Simulation summary

Calculations on barium copper antimonide (BaCu3Sb2) (P-1) (no spin) with r2SCAN meta-GGA yield a heat of formation of -0.41 eV per atom. With a learned potential, on slabs that it relaxed and DFT didn't, we obtain for strontium lanthanum manganese oxide (Sr3LaMn2O8) (Amm2) an area-weighted surface energy of the Wulff shape (MLIP-relaxed slabs, no DFT relaxation) of 1.104 J m⁻², a fractional contribution of the dominant facet family to the Wulff surface area, using MLFF-relaxed rather than DFT-relaxed slabs of 38 %, a flatness of the equilibrium crystal shape from slabs relaxed with a machine-learning potential rather than DFT of 1.14, a Wulff shape elongation (MLIP-relaxed slabs, no DFT relaxation) of 1.03 and a Wulff shape sphericity (MLIP-relaxed slabs, no DFT relaxation) of 0.87. Calculations on a (301)-oriented paraelectric antimony sulfide iodide surface (Pnma) with r2SCAN+rVV10 yield an E_surf of 0.22 J m⁻². Calculations on V4MoMn (P4/mmm) with r2SCAN meta-GGA yield a heat of formation of -0.10 eV per atom. With r2SCAN meta-GGA, we obtain for the (301) surface of Mn2Pd6Cu (P42/mnm) a carbon adsorption energy calculated with the r²SCAN functional of 2.978 eV, a r2SCAN-calculated adsorption energy E_ads for CH3 of 0.71 eV and a ΔE(C*) − ΔE(CH3*) computed with r2SCAN of 2.27 eV. Calculations on the Sc-Mg-Al compound Sc3Mg4Al (Immm) with DFT (PBEsol) yield a total magnetic moment per atom of 0.00 Bohr magnetons per atom. With r2SCAN+rVV10, we obtain for Pr5UN6 (C2/m) a mean atomic volume of 16.8 Å³ per atom. With r2SCAN meta-GGA, we obtain for the Sc-Ga compound Sc5Ga3 (P6_3/mcm) a heat of formation of -0.59 eV per atom. As measured, it has a formation enthalpy of -475.2 kJ/mol (powder, 298 K, direct synthesis calorimetry). With r2SCAN+U ΔSCF, scaled to measurement, we obtain for monoclinic lanthanum oxyorthosilicate a lowest Ce³⁺ 4f–5d absorption energy of 3.47 eV. Calculations on CaZn7Te8O32 (C2) with r2SCANh yield a calculated band gap including spin-orbit coupling of 2.75 eV, a density ρ of 6.22 g/cm³ and a formation energy ΔEcp relative to the most competing phases of 19 meV per atom. With r2SCAN meta-GGA, we obtain for the Co-Pd-Pt compound CoPd2Pt2 (I4/mmm) a mean atomic volume of 14.4 Å³ per atom. Calculations on ThSc2Mg (Fm-3m) with r2SCAN meta-GGA (remark: the magnetic order is undecided) yield a maximum local magnetic moment of 0.41 μ_B, a Js of 0.18 T, a modulus of the electron spin polarization P(EF) of 7 % and an energy gain of the FM state over the most stable alternative spin configuration of 0.0 meV per magnetic atom. Calculations on the (01-11) facet of W-Al compound W2Al (P-3m1) with r2SCAN meta-GGA (remark: on (01−11)) yield a r2SCAN activation energy for N2 dissociation from the gas phase of 0.00 eV. Calculations on the (112) facet of Y-Ni-Ga compound Y2Ni2Ga (Immm) (no spin) with r2SCAN meta-GGA yield an E_surf of 1.30 J m⁻². Calculations on the (101) surface of La2Zn3Ga5 (Ibam) (slab: large) with r2SCAN meta-GGA yield a hydrogen adsorption energy calculated with the r²SCAN functional of -0.271 eV, a r2SCAN-calculated adsorption energy E_ads for CO of -0.63 eV and a ΔE(H*) − ΔE(CO*) computed with r2SCAN of 0.36 eV. Calculations on Pb2TeO5 (C2/c) with r2SCAN meta-GGA yield a density ρ of 8.70 g/cm³, a formation energy ΔEcp relative to the most competing phases of -29 meV per atom and an atomization energy per atom of 4.02 eV per atom. In experiments on it, the density is 8.806 g/cm³ (ottoite, calculated from X-ray cell).